Simulation summary

Formula, Symmetry, Functional, Average volume per atom [Å^3/atom], experiment
GdHfH4, P4/mmm, r²SCAN, 10, -
Be(ClO2)2, C2, r²SCAN, 16, -
Rb3TlF4, Pm-3m, r²SCAN, 22, -
Ti6BP2, P-62m, r²SCAN, 14, -
Sr4Pt4GeP3, P-6m2, r²SCAN, 22, -
In2Te3, Pmmn, r2SCAN+rVV10, 36, In2Te3 (F-43m): volume = 35.18 Å³/atom (diffraction)
SrZnO2 (strontium zinc oxide), I-42d, HSE, 14, SrZnO2 (Pnma): volume = 13.90 Å³/atom (diffraction)
Li2UMo2O10, P-1, r²SCAN, 15, volume = 15.17 Å³/atom (diffraction)